- TiSiGe2 in P-4m2, 2 + 2 superlattice: PBE volume 23.6 Å³ per atom
- CoNiAsP in P-3m1, 4 + 4 superlattice: PBE volume 13.2 Å³ per atom
- Fe<sub>4</sub>Co<sub>2</sub>AgAu in Pmmm, 1/1 SL: EAM (force field) (remark: doubtful: it relaxed to a cell whose proportions differ from the given one's by over 8%) volume 13.0 Å³ per atom
- Y6AlGaC2 in R-3m, 2 + 2 superlattice: PBEsol volume 22.4 Å³ per atom
- elemental tin (Sn) in P6<sub>3</sub>/mmc: MACE-MPA-0 (machine-learned potential) volume 27.5 Å³ per atom; vs measured: Sn (I41/amd): volume 27.06 Å³/atom (298 K, diffraction)
- SnGeSi<sub>6</sub> in P3m1, 3/3 SL: GFN1-xTB (tight binding) volume 23.3 Å³ per atom
- HfTaNbC<sub>3</sub> in P3m1: PBEsol volume 11.4 Å³ per atom
- TaNbCN in Pmm2, 1 + 1 superlattice: r2SCAN volume 11.2 Å³ per atom
- Ni<sub>2</sub>MnFe in P-6m2, 1/1 SL: MEAM (force field) volume 11.6 Å³ per atom
- AgAu in P4/nmm, 2/2 SL: PET-OMAD-S (machine-learned potential) volume 16.8 Å³ per atom
- Ni2 Pd2 S1 Se1 Te2 in P3m1, 1 + 1 superlattice: PBE volume 18.3 Å³ per atom
- Sr2TiSnO6 in R-3m, 2 + 2 superlattice: CHGNet 0.3.0 (machine-learned potential) volume 13.1 Å³ per atom
- Ga<sub>3</sub>AlSb<sub>4</sub> in Amm2: PET-MAD-S 1.6 (machine-learned potential) volume 29.1 Å³ per atom
- HfTiGe<sub>2</sub> in Pmma: PBEsol volume 17.0 Å³ per atom
- Ga<sub>4</sub>SbPAs<sub>2</sub> in Pc, 2/2 SL: PBEsol volume 23.3 Å³ per atom
- RbCl in Pm-3m: r²SCAN+D3(BJ) volume 29.6 Å³ per atom; vs measured: RbCl (Fm-3m): volume 35.60 Å³/atom (diffraction)